Calculated properties

Cs<sub>2</sub>HfO<sub>3</sub> (C2/m, No. 12)
functional: r²SCAN+rVV10
volume: 19 Å³/atom

δ-GaSe (P6<sub>3</sub>mc, No. 186)
functional: HSE06+D3
volume: 24 Å³/atom
experiment: volume = 24.41 Å³/atom (diffraction)